DFT results

Within PBEsol, trigonal Hg4SSe2Te (space group P3m1) is found to have an elastic constant C44 of 11.00 GPa, a Poisson's ratio (Hill average) of 0.378, a longitudinal speed of sound in a polycrystal of 2.906 km/s, a transverse speed of sound in a polycrystal of 1.288 km/s and an elastic Debye temperature of 139.2 K.

Within WC, fcc Ru is found to have an elastic constant C44 of 261.4 GPa, a Poisson's ratio (Hill average) of 0.250, a longitudinal speed of sound in a polycrystal of 6.933 km/s, a transverse speed of sound in a polycrystal of 4.001 km/s and an elastic Debye temperature of 556.1 K. Measurements on Ru (P63/mmc) find a longitudinal speed of sound of 6.75 km/s (single crystal), a transverse speed of sound of 3668 m/s, or 3.668 km/s (polycrystal, 293 K) and a Debye temperature of 600 K (0 K). Measurements on Ru (hcp, P63/mmc) find a Poisson's ratio of 0.25.

Within MACE-MPA-0 (machine-learned potential), rhombohedral ZnIrAs2 (space group R3m) is found to have an elastic constant C44 of 7.29 GPa, a Poisson's ratio (Hill average) of 0.436, a longitudinal speed of sound in a polycrystal of 2.923 km/s, a transverse speed of sound in a polycrystal of 0.981 km/s and an elastic Debye temperature of 118.1 K.

Within EAM (force field), FeAu4 (space group R-3m) is found to have an elastic constant C44 of 28.12 GPa, a Poisson's ratio (Hill average) of 0.400, a longitudinal speed of sound in a polycrystal of 3.462 km/s, a transverse speed of sound in a polycrystal of 1.413 km/s and an elastic Debye temperature of 189.5 K.